At the LAK level, a neutral missing lithium atom in TaLi<sub>3</sub>O<sub>4</sub> (No. 217) (32-atom cell) shows a calculated largest energy gap near the Fermi level of 4.873 eV and a calculated energy of the lowest unoccupied state relative to the highest occupied state of 0.000 eV. When undoped TaLi3O4 (alloy, Fm-3m) is measured, the band gap is 4.65 eV.
At the TM level, ZrHf<sub>2</sub>Se<sub>4</sub> (No. 1) shows a DOS within ~0.4 eV of E<sub>F</sub> of 0.497 states/eV per atom.
According to optB88-vdW, iron at the ruthenium position in Al<sub>5</sub>RuMo<sub>2</sub> (No. 123) (1 in 4) (remark: doubtful) has a total spin magnetic moment of the cell of 1.315 μB.
According to PBEsol, Pd<sub>3</sub>Co<sub>3</sub>Fe (No. 44) has a volume of 12.5 A^3/atom.
At the PET-OMAD-S (machine-learned potential) level, Sc2SbTe (P4/mmm) shows a lowest zone-center optical phonon frequency (negative if imaginary) of 41.51 cm⁻¹.
According to r2SCAN, a neutral Y-on-In antisite (site 3 of 3) in Y3Sc2In3N8 (Cm) (32-atom cell) has a mean radial shift ⟨Δr⟩ of the defect's first neighbours (negative if inward) of 0.024 Å and a displacement d<sub>max</sub> of the most displaced host atom of 0.056 Å.
At the HSE06 level, MgP<sub>2</sub> (No. 33) shows an E<sub>f</sub> of -0.45 eV/atom.
At the WC level, the (10-10) surface of kotulskite (PdTe) (P63/mmc) (7.2 Å film) (remark: doubtful: it includes the strain energy of another functional's geometry) shows a γ<sub>surf</sub> of 0.53 J/m².
At the LDA level, the (001) surface of antiferroelectric NaCN (4.9 Å film) shows a valence band maximum below the vacuum level of 7.21 eV.
At the HSE06 level, indium at the palladium position in PdK<sub>2</sub>F<sub>3</sub>Cl (No. 38) (1 in 4) shows a substitution energy of -1.66 eV.
At the PBEsol level, a neutral Yb vacancy in YbCu2 (P63/mmc) (36-atom cell) (remark: doubtful: the average over energy may be far from the value at the Fermi level itself, and can even change the other way) shows a DOS within ~0.4 eV of E<sub>F</sub> of 2.913 states/eV per atom.
At the PBEsol level, the (101) surface of PtIr<sub>5</sub> (No. 123) (10.6 Å film) shows a DOS within ~0.2 eV of E<sub>F</sub> of 1.095 states/eV per atom.
According to rev-vdW-DF2, a (100)-oriented surface of SrAg2GeSi (I4mm) (d_slab = 4.4 Å) has a DOS within ~0.2 eV of E<sub>F</sub> of 0.604 states/eV per atom.
According to PBEsol, ordered CuGa<sub>2</sub>PSe<sub>1.5</sub>S<sub>0.5</sub> (No. 5) (remark: doubtful: the gap is so narrow that the bands may be inverted) has a reciprocal of the direction-averaged inverse hole effective mass of 0.139 mₑ.
At the MACE-MPA-0 (machine-learned potential) level, neutral antisite platinum on the selenium sublattice (site 1 of 4) in ordered PtS<sub>0.25</sub>SeTe<sub>0.75</sub> (No. 6) (24-atom cell, from the pure elements) (remark: doubtful: it includes the strain energy of another functional's geometry) shows a formation enthalpy of 1.29 eV.
At the PBEsol level, Mn substituting for Fe (next to 8 Fe and 4 Ge) in Fe6GeSi (P4/mmm) (1 in 24) shows a DOS within ~0.4 eV of E<sub>F</sub> of 0.912 states/eV per atom, a spin polarisation in the vicinity of the Fermi level of -46.25 %, a total spin magnetic moment of the cell of 49.67 μB and a largest on-site spin moment of 2.320 μB.
According to HSEsol, AlNi<sub>4</sub>Ta<sub>2</sub>Ge<sub>5</sub> (No. 139) has a volume of 13.3 A^3/atom.
According to r2SCAN, the (010) surface of Sn<sub>2</sub>RuLa<sub>5</sub> (No. 55) (6.2 Å film) has a DOS within ~0.2 eV of E<sub>F</sub> of 0.880 states/eV per atom.
According to HSE06, the (100) surface of ordered InP<sub>0.2</sub>As<sub>0.4</sub>Sb<sub>0.4</sub> (No. 44) (4.4 Å film) has a calculated E<sub>gap</sub> of 2.04 eV.
At the r2SCAN level, MgSrH<sub>4</sub> (No. 36) shows an E<sub>f</sub> of -0.49 eV/atom.
According to PET-MAD-S 1.6 (machine-learned potential), ordered Mg<sub>0.5</sub>Hg<sub>0.5</sub>Te (No. 156) has an E<sub>f</sub> of -0.64 eV/atom.
At the HSE06 level, a neutral missing indium atom (site 3 of 3) in ordered Sc<sub>0.625</sub>In<sub>0.375</sub>N (No. 47) (32-atom cell) (remark: doubtful: the moment doesn't fit the electron count, so bands are partly filled on this k-mesh) shows a calculated largest energy gap near the Fermi level of 1.537 eV, a calculated energy of the lowest unoccupied state relative to the highest occupied state of 0.000 eV, a total spin magnetic moment of the cell of 0.500 μB and a largest on-site spin moment of 0.075 μB.
According to PBEsol, neutral interstitial indium in Sn<sub>3</sub>InRh<sub>4</sub>La<sub>2</sub> (No. 115) (30-atom cell, from the pure elements) has a formation enthalpy of 1.45 eV.
At the HSE06 level, PtCoZr<sub>4</sub> (No. 124) shows a DOS within ~0.4 eV of E<sub>F</sub> of 0.843 states/eV per atom.
According to r2SCAN, carbon at the nitrogen position in H<sub>6</sub>AsNO<sub>4</sub> (No. 122) (1 in 4) (remark: doubtful: the cell's symmetry or starting geometry may have kept it from a lower structure) has a largest on-site spin moment of 0.212 μB.
According to WC, the (100) surface of Sn<sub>2</sub>Au<sub>3</sub>Pd<sub>2</sub> (No. 12) (9.2 Å film) has a work function Φ of 4.60 eV.
At the PBEsol level, a neutral O vacancy in LiGaO2 (I-42d) (32-atom cell, from the pure elements) shows a formation enthalpy of 4.23 eV.
At the rMS-RPBEl level, phosphorus at the carbon position (next to 4 Sn) in Sn<sub>2</sub>Si<sub>2</sub>CGe<sub>3</sub> (No. 35) (25% P) shows a DOS within ~0.4 eV of E<sub>F</sub> of 0.100 states/eV per atom.
According to r2SCAN, the (100) surface of InAg<sub>3</sub> (No. 59) (7.1 Å film) has a γ<sub>surf</sub> of 0.79 J/m².
According to HSE06, neutral interstitial lead in Pb<sub>6</sub>SSe<sub>3</sub>Te<sub>2</sub> (No. 12) (36-atom cell) has a calculated largest energy gap near the Fermi level of 0.353 eV and a calculated energy of the lowest unoccupied state relative to the highest occupied state of 0.353 eV.
At the PBEsol level, W6Nb3Mo3Pt4 (Fmm2) (remark: doubtful) shows a formation energy referenced to the P-4m2 phases of W<sub>3</sub>Mo<sub>3</sub>Pt<sub>2</sub> and W<sub>3</sub>Nb<sub>3</sub>Pt<sub>2</sub> of 1.319 meV per atom.
At the GFN1-xTB (tight binding) level, Al<sub>3</sub>PAs<sub>2</sub> (No. 44) shows a volume of 21.5 A^3/atom.